Computed values

| Compound | Symmetry | System | Method | Remark | Result | measured |
|---|---|---|---|---|---|---|
| Cd5STe4 | R3m | - | r2SCAN+rVV10 | - | ΔE<sub>f</sub> -0.55 eV/atom | - |
| AgCsMgSe<sub>2</sub> | Cmme | with the lattice vectors of CsMgAgS<sub>2</sub> | r2SCAN | - | orientationally averaged electronic relative permittivity ε<sub>r</sub>,∞ 4.825; mean long-wavelength refractive index 2.197 | - |
| AuCuLa<sub>2</sub>Sn<sub>2</sub>Zn<sub>4</sub> | Amm2 | - | r2SCAN | - | ΔE<sub>f</sub> -0.52 eV/atom | - |
| BaSr2CaSe4 | Cmmm | - | HSE06 | - | highest zone-center phonon frequency of the computed cell 195.9 1/cm; mixing energy relative to Ba<sub>3</sub>CaSe<sub>4</sub> and Sr<sub>3</sub>CaSe<sub>4</sub> in the Cmmm structure -2.443 meV/atom | - |
| As<sub>4</sub>BeHgPb<sub>2</sub> | I-42m | with the lattice vectors of BeHgSn<sub>2</sub>As<sub>4</sub> | r2SCAN | without LO-TO splitting | highest phonon wavenumber at q = 0 (without LO–TO splitting) 518 1/cm | - |
| Ba2SrIn4O9 | R32 | - | PBEsol | - | bulk modulus B<sub>0</sub> 116 GPa | - |
| CaFHO | R3m | - | DD-r2SCANH | - | calculated band gap 9.61 eV | - |
| AgAl | Cmme | - | PBEsol | - | ρ(300 K) 10.2 μΩ cm | - |
| AgIrS<sub>2</sub> | P-3m1 | - | GAM | - | calculated band gap 0.55 eV | - |
| C<sub>4</sub>HfSn<sub>2</sub>Ti | P3m1 | (11-20) plane strained biaxially by -3%, remaining dimensions unchanged | PBEsol | doubtful | orientationally averaged electronic relative permittivity ε<sub>r</sub>,∞ 12.16; mean long-wavelength refractive index 3.487 | - |
| TaZr3Ti2N6 | P-3m1 | - | PET-OMat-S (machine-learned potential) | - | C44 162.9 GPa; polycrystalline Poisson's ratio ν (Hill average) 0.289; aggregate compressional wave velocity V<sub>P</sub> 7.365 km s⁻¹; v<sub>t</sub> (polycrystal) 4.013 km s⁻¹; θ<sub>D</sub> from elastic constants 597.9 K | - |
| Mg<sub>3</sub>RuSc<sub>4</sub> | P4/mmm | - | PBEsol+SOC | - | near-Fermi-level density of states (DOS, window half-width ≈ 0.2 eV) 0.859 states/eV per atom | - |
| LaPt<sub>2</sub>Zn<sub>3</sub> | P6/mmm | - | HSE06 | - | calculated band gap 0.00 eV | - |
| AlLa<sub>2</sub>Si<sub>2</sub> | Immm | - | PBEsol | - | ρ(300 K) 61.4 μΩ cm | - |
| As<sub>4</sub>MgSn<sub>2</sub>Zn | I-4 | - | HSE06 | - | ΔE<sub>f</sub> -0.33 eV/atom | - |
| GaN<sub>2</sub>Y | P3m1 | with the lattice vectors of YAlN<sub>2</sub> | PBE0 | - | calculated band gap 2.87 eV | - |
| Ga2AlAs3 | P31m | - | MN15-L | - | calculated band gap 1.58 eV | - |
| ZrAlC2 | P4/mmm | - | PBEsol | - | near-Fermi-level density of states (DOS, window half-width ≈ 0.2 eV) 0.597 states/eV per atom; mean Fermi velocity ⟨v<sub>F</sub>⟩ 4.516 10⁵ m/s; shear modulus (VRH average) 106.9 GPa; aggregate Young's modulus Y (VRH) 272.1 GPa; C11 361.3 GPa; C12 137.1 GPa | - |
| HfTe<sub>6</sub>TiZr | R3 | - | rVV10 | - | near-Fermi-level density of states (DOS, window half-width ≈ 0.4 eV) 0.486 states/eV per atom; highest zone-center phonon frequency of the computed cell 211.1 1/cm | - |
| AlHg<sub>4</sub>InSi<sub>2</sub>Sr<sub>2</sub> | C2 | - | rMS-RPBEl | - | cell volume per atom 24.3 Å³/atom | - |
| HfMnAu4 | C2/m | +1.5% shear strain between [010] and [100] | HISS | - | magnetic moment 0.78 μB per atom | - |
| GaSbTeZn | R3m | - | PBEsol | - | cell volume per atom 28.3 Å³/atom | - |
| AuNiY | Imma | - | HSE12s+SOC | doubtful: it relaxed to a cell whose proportions differ from the given one's by over 8% | cell volume per atom 18.1 Å³/atom | - |
| wurtzite indium(III) phosphide | - | under biaxial strain of -2.4% in the (11-20) plane | r2SCAN | - | lattice parameter along the a axis 4.114 angstrom; c lattice constant 6.679 angstrom; theoretical density 4.843 g/cm³; average nearest-neighbor distance ⟨d<sub>NN</sub>⟩ 2.524 angstrom; shortest bond length from P to its first coordination sphere 2.524 angstrom; longest P–X distance (X = first-shell neighbor) 2.541 angstrom | InP (P63mc): a = 4.142, c = 6.801 Å (nanostructure, X-ray diffraction); unstrained InP (zincblende, F-43m): density 4.8 g/cm³ |
| L12 Ni<sub>3</sub>Ti | - | - | PET-OMat-S (machine-learned potential) | - | aggregate compressional wave velocity V<sub>P</sub> 6.307 km s⁻¹; v<sub>t</sub> (polycrystal) 3.405 km s⁻¹; θ<sub>D</sub> from elastic constants 499.0 K | - |
| ordered Ti<sub>2</sub>Si<sub>0.5</sub>Sn<sub>0.5</sub> | C2/m | - | PET-OMAD-S (machine-learned potential) | - | shear modulus (VRH average) 59.51 GPa; aggregate Young's modulus Y (VRH) 154.0 GPa; polycrystalline Poisson's ratio ν (Hill average) 0.294; aggregate compressional wave velocity V<sub>P</sub> 5.983 km s⁻¹; v<sub>t</sub> (polycrystal) 3.231 km s⁻¹; θ<sub>D</sub> from elastic constants 422.4 K | - |
| PdSiY<sub>2</sub> | Amm2 | - | HISS | - | near-Fermi-level density of states (DOS, window half-width ≈ 0.2 eV) 0.347 states/eV per atom; mean Fermi velocity ⟨v<sub>F</sub>⟩ 4.208 10⁵ m/s | - |
| AlPSZn | R3m | - | PET-OMat-S (machine-learned potential) | - | ΔE<sub>f</sub> -0.73 eV/atom | - |
| Au<sub>2</sub>GeSe<sub>3</sub> | Imm2 | - | HSE06 | - | calculated band gap 0.00 eV | - |
| GaInO<sub>7</sub>Zn<sub>4</sub> | P6<sub>3</sub>/mmc | under biaxial strain of +2.4% in the (0001) plane | r2SCAN | - | lattice parameter along the a axis 3.358 angstrom; c lattice constant 32.15 angstrom; theoretical density 5.904 g/cm³; average nearest-neighbor distance ⟨d<sub>NN</sub>⟩ 1.972 angstrom; shortest bond length from Zn to its first coordination sphere 1.954 angstrom; longest Zn–X distance (X = first-shell neighbor) 2.020 angstrom | unstrained GaInO7Zn4 (P63/mmc): a = 3.285, c = 32.906 Å (single crystal, single-crystal XRD) |
| NbPd<sub>2</sub> | Cmcm | - | LDA | - | near-Fermi-level density of states (DOS, window half-width ≈ 0.2 eV) 0.860 states/eV per atom | - |
| Pd<sub>2</sub>PtV | P4/mmm | - | PBEsol | - | magnetic moment 0.29 μB per atom | - |